Calculated properties

Compound  Symmetry  System  experiment  Functional  Remark  Result
Pd3ZnO6  Cmmm  neutral Pd vacancy (4-fold site), 40-atom cell  -  r2SCAN50  doubtful  calculated largest eigenvalue gap in the neighborhood of the Fermi level 3.404 eV
cristobalite-type PNO  I212121  neutral interstitial O, 48-site supercell  -  PBEsol  -  calculated largest eigenvalue gap in the neighborhood of the Fermi level 4.282 eV; calculated HOMO-LUMO energy gap ΔE_HL 4.282 eV
CuInGa4Se8 (copper indium gallium selenide)  P-42m  Cl substituting for Se (next to 1 Cu and 2 Ga), sublattice concentration 1/16  -  r2SCAN+rVV10  -  calculated largest eigenvalue gap in the neighborhood of the Fermi level 0.542 eV; calculated HOMO-LUMO energy gap ΔE_HL 0.000 eV
rhombohedral LAO  -  W substituting for Al, sublattice concentration 1/8  undoped LaAlO3 (R-3c): band gap = 5.6 eV (single crystal, optical measurement)  HSE12s  -  calculated largest eigenvalue gap in the neighborhood of the Fermi level 3.357 eV; calculated HOMO-LUMO energy gap ΔE_HL 2.349 eV; total spin magnetic moment of the cell 3 Bohr magnetons
In4Ga2Te3Se3  P3m1  -  -  RS-DDH  -  calculated largest eigenvalue gap in the neighborhood of the Fermi level 0.879 eV; calculated HOMO-LUMO energy gap ΔE_HL 0.879 eV
GaAl3B2P6  C2  -  -  HSE06  -  calculated largest eigenvalue gap in the neighborhood of the Fermi level 1.600 eV; calculated HOMO-LUMO energy gap ΔE_HL 1.600 eV
SiN2  Pa-3  Au substituting for Si, 1 in 8  -  LAK  -  calculated largest eigenvalue gap in the neighborhood of the Fermi level 2.621 eV; calculated HOMO-LUMO energy gap ΔE_HL 0.000 eV
ScPb2BiO6 (scandium lead bismuth oxide)  P21/c  Sb substituting for Bi, sublattice concentration 1/4  -  HSE06  -  calculated largest eigenvalue gap in the neighborhood of the Fermi level 2.488 eV; calculated HOMO-LUMO energy gap ΔE_HL 2.488 eV
ScPbIO6  P312  neutral Sc interstitial, 27-atom cell  -  HSE06  -  calculated largest eigenvalue gap in the neighborhood of the Fermi level 1.089 eV; calculated HOMO-LUMO energy gap ΔE_HL 1.067 eV; total spin magnetic moment of the cell 1 Bohr magnetons; max. atomic spin moment m_s 0.145 Bohr magnetons
chalcopyrite silver aluminium selenide  -  Pb substituting for Al, sublattice concentration 1/10  undoped AgAlSe2 (chalcopyrite, I-42d): band gap = 2.55 eV  DD-r2SCANH  -  calculated largest eigenvalue gap in the neighborhood of the Fermi level 1.154 eV; total spin magnetic moment of the cell 1 Bohr magnetons; max. atomic spin moment m_s 0.127 Bohr magnetons
Sr2ScSbO6  C2/m  -  -  r2SCAN  -  calculated largest eigenvalue gap in the neighborhood of the Fermi level 4.446 eV; calculated HOMO-LUMO energy gap ΔE_HL 4.446 eV
Sr2OPo  P4/nmm  neutral O monovacancy, 32-site supercell  -  MVS  -  calculated largest eigenvalue gap in the neighborhood of the Fermi level 2.278 eV; calculated HOMO-LUMO energy gap ΔE_HL 0.000 eV